1. tetragonal Zr2HfN3 (space group I4/mmm): DFT (LDA) density of states within about 0.2 eV of the Fermi energy 0.318 states/eV per atom
2. triclinic Ge2Si5 (space group P1), neutral vacant Si site (site 4 of 10), cell size N_atoms = 28: DFT (PBEsol) average outward breathing displacement of the defect's nearest neighbours -0.325 Å, max. displacement of host atoms 0.471 Å
3. cubic ordered Al0.75In0.25 (space group Pm-3m): DFT (PBEsol) mass per unit volume 4.388 g/cm^3, mean distance to the closest neighbouring atom 2.970 Å, lattice parameter a 4.200 Å, average distance from Al to its 12 nearest neighbors 2.970 Å, average distance from In to its 12 nearest neighbors 2.970 Å
4. orthorhombic Bi2SnSe3 (space group Immm): DFT (PBEsol) density of states within about 0.4 eV of the Fermi energy 0.471 states/eV per atom
5. hexagonal hafnium carbide (HfC) (space group P63/mmc), (0001) surface plane, thickness t = 9.3 Å: WC electron affinity 3.61 eV
6. trigonal ordered Mg0.5Zn0.5Se (space group P3m1), neutral vacant Zn site, cell size N_atoms = 36: DFT (PBE) net spin magnetization integrated over the cell 1.999 μB, largest local magnetic moment (spin contribution) 0.211 μB
7. SnSTe (space group P3m1), sheet, 2 layers: PBE+D3(BJ) cleaving energy 0.35 J/m2
8. tetragonal strontium titanate (space group I4/mcm): DFT (PBE) mean atomic volume 12.2 Å³ per atom [lab value: volume 11.84 Å³/atom (diffraction)]